Calculated properties

GFN1-xTB (tight binding) predicts that Ge4Si7C (space group P3m1) (remark: without LO-TO splitting) has a highest Γ-point phonon frequency of 507 1/cm.
r2SCAN+rVV10 gives C₃H₂₀Cl₂N₂O₅Pt (space group P-1, #2) (at 2 GPa) a volume of 8.0 Å³ per atom. Experimentally, C3H20Cl2N2O5Pt (P-1) at ambient pressure has a volume of 9.32 Å³/atom (150 K, diffraction).